DFT results

Calculations on AgGaGeSe4 (I-4) with SCAN+rVV10 yield a mean electron mass of 0.16 electron masses.
With DFT (r2SCAN), we obtain for ScNbCo₄ (F-43m) (+1% isotropic strain within the (110) plane) a lowest optical phonon at the zone centre (negative if imaginary) of 81.25 cm⁻¹.
Calculations on InGaAl₄P₂As₄ (Cm) (+3% isotropic strain within the (100) plane) with DFT (r2SCAN) yield a longest distance from In to its first shell of neighbours of 2.659 Å and a strain normal to the (100) plane of -1.414 %.
With DD-RSH-CAM, we obtain for ordered Mg₀.₅Hg₀.₅O (R-3m) a computed band gap of 4.26 eV.
Calculations on Na₃HgF₆ (R3) (at 12 GPa) with hybrid DFT (HSE06) (remark: doubtful: the average over energy may be far from the value at the Fermi level itself, and can even change the other way) yield a density of states within about 0.2 eV of the Fermi level of 0.814 states/eV per atom.
With DFT (PBEsol), we obtain for ordered Mg₂.₅Cd₀.₅Zn₂Sn (I4/mmm) (+1.6% isotropic strain within the (001) plane) (remark: without LO-TO splitting) a top optical phonon of 233 cm⁻¹.
Calculations on SnTa2S4Se2 (C2/m) with HISS yield a computed band gap of 0.00 eV.
With DFT (r2SCAN), we obtain for Ba₂Ag₂Al (Immm) (at the lattice parameters of Sr₂Ag₂Al) a lowest optical phonon at the zone centre (negative if imaginary) of 68.87 cm⁻¹.
With DFT (PBEsol), we obtain for Ga2Se2S (Cm) (remark: doubtful) a mean electronic relative permittivity of 6.445 and a long-wavelength refractive index (mean over directions) of 2.539.
Calculations on palladium diselenide (PdSe₂) (P2₁/c) (-2% isotropic strain within the (001) plane) with rVV10 yield a lowest optical phonon at the zone centre (negative if imaginary) of 69.08 cm⁻¹.
Calculations on MgIn₂ (P-62m) with DFT (LDA) yield a volume of 22.9 Å³ per atom.
With hybrid DFT (HSE06), we obtain for YInCO (R-3m) (remark: without LO-TO splitting) a top optical phonon of 595 cm⁻¹.
Calculations on HfV3C4 (Pmm2) with PET-OMat-S (machine-learned potential) yield a shear modulus (Hill average) of 42.25 GPa, a Young's modulus (Hill average) of 117.7 GPa, a Poisson's ratio (Hill average) of 0.393, a longitudinal speed of sound in a polycrystal of 6.157 km/s, a transverse speed of sound in a polycrystal of 2.586 km/s and an elastic Debye temperature of 375.5 K.
Calculations on SrMgInAl2 (Imm2) with DFT (PBEsol) yield a resistivity at 300 K of 17.5 μΩ cm.
Calculations on Al₃PSb₂ (I-4m2) ((001)-plane biaxial strain: -4.5%, cell clamped out of plane) with hybrid DFT (HSE06) yield a computed smallest direct gap of 1.373 eV.
Calculations on Rh₂Cu₃ (R-3m) (+0.5% isotropic strain within the (0001) plane) with PET-MAD-S 1.6 (machine-learned potential) yield a volume of 12.7 Å³ per atom.
With PET-OMat-S (machine-learned potential), we obtain for Hg4STe3 (R3m) a volume of 34.4 Å³ per atom.
Calculations on Ti₄ZnC₂Sb (P-6m2) with DFT (PBEsol) yield a lowest optical phonon at the zone centre (negative if imaginary) of 83.28 cm⁻¹, a resistivity from phonons at 300 K (in the basal plane) of 23.59 μΩ cm, a resistivity from phonons at 300 K (along c) of 150.1 μΩ cm, an electron-phonon coupling constant λ of 0.429 and an electrons' mean free path at 300 K of 5.120 nm.
Calculations on MgZn₂Te₃ (Cmc2₁) with DFT (PBEsol) yield a mean distance from Mg to its 4 nearest neighbours of 2.787 Å.
With PET-OMat-S (machine-learned potential), we obtain for ordered Cd₀.₄Zn₀.₆Se (I-4m2) a mean lattice thermal conductivity at 300 K of 6.102 W/(m K), a lattice thermal conductivity across the c axis at 300 K of 6.891 W/(m K) and a mean lattice thermal conductivity at 300 K with a single isotope of each element of 6.237 W/(m K).
Calculations on Na₄AuIBrCl (P2/m) (uniaxially strained by +1.6% along [001], zero transverse strain) with DFT (r2SCAN) yield a static permittivity of 7.4.
With revPBE0, we obtain for Li₃RhO₄ (Cmmm) (+1% isotropic strain within the (010) plane) a highest zone-centre vibration of the computed cell of 714.6 cm⁻¹, a largest spin moment on one atom of 0.997 μB, an energy relative to the unstrained cell of 0.833 meV/atom and a mean in-plane stress, positive in tension of 1.473 GPa.
In the lab, Nb2O5 (C2/m) shows a volume of 14.64 Å³/atom (diffraction). Calculations on R-niobium pentoxide (C2/m) with DFT (r2SCAN) yield a volume of 14.0 Å³ per atom.
With HSE06+D3(BJ), we obtain for LiS₈ (P-1) (at 1.5 GPa) (remark: without LO-TO splitting) a top optical phonon of 746 cm⁻¹.
With DFT (PBEsol), we obtain for KTlGeCl₅Br (Imm2) (at the lattice parameters of RbTlGeCl₅Br) a computed band gap of 1.44 eV.
With TM, we obtain for niobium indium carbide (Nb₂InC) (R-3m) an energy of formation of -0.51 eV per atom.
Calculations on Sn₂HfO₄ (P4₂/mbc) with hybrid DFT (HSE06) (remark: doubtful) yield a hole mass (harmonic mean over directions) of 0.990 m_e.
Calculations on LaAgSi (I4₁md) (+1.2% isotropic strain within the (001) plane) with DFT (r2SCAN) yield a density of states within about 0.2 eV of the Fermi level of 0.668 states/eV per atom, an energy relative to the unstrained cell of 2.649 meV/atom and a mean in-plane stress, positive in tension of 1.398 GPa.
Calculations on boron monoselenide (BSe) (R3m) with SCAN+rVV10 yield a computed band gap of 2.13 eV.
With HSEsol, we obtain for Y₂PdAuAl₄ (Amm2) a density of states within about 0.2 eV of the Fermi level of 0.199 states/eV per atom.
Calculations on CaSn₄S₅ (Immm) with DFT (r2SCAN) yield a volume of 24.4 Å³ per atom.
Calculations on PtAl₅ (P-3m1) (at the lattice parameters of NiAl₅) with DFT (r2SCAN) yield a mean distance to the nearest neighbour of 2.679 Å and a mean distance from the Pt site to its 6 nearest neighbours of 2.596 Å.